Computed values

GGA-PBEsol gives CaCo2Zn9 (space group P6/mmm) a lattice constant a of 8.334 Å, a lattice constant c of 2.912 Å, a density of 7.077 g/cm³, a mean distance to the nearest neighbour of 2.504 Å, a shortest distance from Zn to its first shell of neighbours of 2.406 Å and a longest distance from Zn to its first shell of neighbours of 3.117 Å.

AM05 gives rutile NbO2 (space group P42/mnm) a density of states within about 0.2 eV of the Fermi level of 0.511 states/eV per atom.

MACE-MPA-0 (machine-learned potential) gives paraelectric hexagonal GaYO$_{3}$ a shear modulus (Hill average) of 68.75 GPa, a Young's modulus (Hill average) of 180.4 GPa, an energy relative to the Pnma structure of -14.60 meV/atom, a Poisson's ratio (Hill average) of 0.312, a longitudinal speed of sound in a polycrystal of 6.844 km/s and a transverse speed of sound in a polycrystal of 3.578 km/s.

MACE-MPA-0 (machine-learned potential) gives the W-Ru-Ir-Pt compound WRuIrPt (space group Pmm2) a lowest optical phonon at the zone centre (negative if imaginary) of 92.47 cm⁻¹.

GGA-PBEsol predicts that HfGeSi2O8 (space group P3m1) (at 4.5 GPa) has an electron effective mass of 0.63 m_e.

AM05 predicts that HfGeO$_{4}$ (space group P$\bar{4}$2$_{1}$m) has a volume of 11 Å³/atom. In the lab, HfGeO4 (I41/a) shows a volume of 10.34 Å³/atom (diffraction).

LDA gives the zirconium molybdenum nitride ZrMoN$_{2}$ (space group P$\bar{6}$m2) (+2% biaxial strain in the (0001) plane) a volume of 11 Å³/atom.

PBE0@PBE predicts that spinel In$_{2}$CdO$_{4}$ (+1.5% uniaxial strain along [110]) has a calculated smallest direct gap of 3.022 eV.

GGA-PBEsol gives Ge2SSe (space group R-3m) (at 0.5 GPa) a volume of 20 Å³/atom.

PET-OMAD-S (machine-learned potential) gives ZrHfCN (space group P3m1) a formation energy of -0.9 eV/atom.

LDA gives Sc3CoBC3 (space group Cm) (+1.5% uniaxial strain along [100], other dimensions held) a calculated band gap of 0.0 eV.

revTPSS predicts that Al$_{2}$CS (space group P3m1) has a volume of 15 Å³/atom.

PBE+D3(BJ) gives the bismuth aluminum oxide BiAlO$_{3}$ (space group P4mm) (remark: without LO-TO splitting) a highest zone-center phonon of 674 cm-1.

MACE-MPA-0 (machine-learned potential) gives the Li-Au-Bi compound Li$_{2}$AuBi (space group F$\bar{4}$3m) (at 5 GPa) a volume of 18 Å³/atom. Experiment gives Li2AuBi (F-43m) at ambient pressure a volume of 18.38 Å³/atom (diffraction).

optB88-vdW gives Al$_{2}$GaBN$_{4}$ (space group P3m1) (at 9 GPa) a calculated band gap of 3.8 eV.

WC predicts that ordered Hg$_{0.5}$Zn$_{0.5}$Te (space group R3m) has a calculated band gap of 0.3 eV.